Pd-Ni compound Pd<sub>3</sub>Ni<sub>5</sub> (space group Pm) by PBEsol → electronic density of states near the Fermi level (within about 0.2 eV) 1.964 states/eV per atom, spin polarisation near the Fermi level -79.30 %, maximum spin magnetic moment on a single atom 0.791 μ_B
zirconium molybdenum carbide (ZrMoC<sub>2</sub>) (space group R-3m), -3.6% uniaxial strain parallel to [0001] by CHGNet 0.3.0 (machine-learned potential) → strain energy E<sub>s</sub> 7.104 meV/atom, uniaxial stress σ (positive in tension) -5.227 GPa
yttrium lutetium oxide (YLuO<sub>3</sub>) (space group P-3m1) by PBEsol → elastic stiffness c44 93.26 GPa, ν (Hill average) 0.353, longitudinal sound speed in the polycrystalline material 5.311 km/s, v<sub>t</sub> (polycrystal) 2.528 km/s, θ<sub>D</sub> from elastic constants 362.8 K
Al<sub>4</sub>SbPAs<sub>2</sub> (space group Pm), +1.5% uniaxial strain parallel to [001] by PET-MAD-S 1.6 (machine-learned potential) → cell volume per atom 24.0 Å3/atom
Ni-Cu compound NiCu (space group Pmmn) by PBEsol → electronic density of states near the Fermi level (within about 0.2 eV) 0.974 states/eV per atom, ⟨v<sub>F</sub>⟩ 2.312 10⁵ m/s, spin polarisation near the Fermi level -46.71 %, maximum spin magnetic moment on a single atom 0.314 μ_B
aluminum scandium gallium nitride (AlSc<sub>5</sub>GaN<sub>7</sub>) (space group Cm) by PET-OMat-S+D3(BJ) (machine-learned potential) → enthalpy of formation -1.70 eV atom⁻¹
fluorite-type SiO<sub>2</sub> by PBE (remark: without LO-TO splitting) → top zone-centre optical mode 606 1/cm; vs measured: SiO2 (rutile (stishovite), P42/mnm): highest zone-centre phonon 967 cm⁻¹ (Raman scattering)
GeGa<sub>2</sub>Te<sub>4</sub> (space group I-4m2) by WC (remark: doubtful: it includes the strain energy of another functional's geometry) → enthalpy of formation -0.08 eV atom⁻¹
hafnium titanium sulfide (Hf<sub>3</sub>TiS<sub>8</sub>) (space group P-4m2) by vdW-DF-cx → effective mass of electrons 0.18 m_e
lanthanum oxide (LaO<sub>2</sub>) (space group Fm-3m), at 4 GPa by PET-OMat-S (machine-learned potential) → cell volume per atom 15.5 Å3/atom
HfZrGe<sub>2</sub>O<sub>8</sub> (space group I-4), +1.6% (001) biaxial strain by HSE06@PBE → calculated smallest direct gap 5.622 eV
vanadium nitride (VN) (space group P6<sub>3</sub>mc) by PET-OMat-S (machine-learned potential) → ΔE relative to the WC-type structure 377.8 meV/atom